We ran PET-OMat-S (machine-learned potential) on 2H-AlCuO2 (space group P6_3/mmc) and found that its volume is 10.2 Å³ per atom. Measurements on it find a volume of 9.99 Å³/atom (diffraction).